First-principles data

tetragonal Nb3Si | MACE-MPA-0 (machine-learned potential) | volume per atom 17.1 Å³/atom; vs measured: volume = 16.95 Å³/atom (diffraction)
orthorhombic Ti-Co-Ni-Al compound TiCoNi2Al2 (space group Amm2) | GGA-PBEsol | electronic DOS in a window of about ±0.2 eV centered on the Fermi energy 0.728 states/eV per atom
rhombohedral ordered Sc0.5Ga0.5N (space group R-3m) | GGA-PBE (remark: without LO-TO splitting) | highest phonon wavenumber at q = 0 (without LO–TO splitting) 619 1/cm
trigonal ordered Ge0.5Si0.5O2 (space group P321) | GGA-PBEsol | calculated Eg (direct) 3.657 eV
orthorhombic Fe4O3F5 (space group Cmcm) | HSE (remark: not the ground state) | calculated bandgap 0.00 eV
monoclinic ordered GeSe0.5Te0.5 (space group P2_1/m), strained +1.2% in shear between [010] and [100] | r2SCAN+rVV10 | calculated Eg (direct) 0.373 eV
monoclinic Ga7BN8 (space group Pm) | PET-OMAD-S (machine-learned potential) | lowest Γ-point phonon frequency excluding acoustic modes (imaginary reported as negative) 138.5 1/cm
trigonal ZnGe2SnTe5 (space group P3m1) | GGA-PBE | electronic DOS in a window of about ±0.2 eV centered on the Fermi energy 0.518 states/eV per atom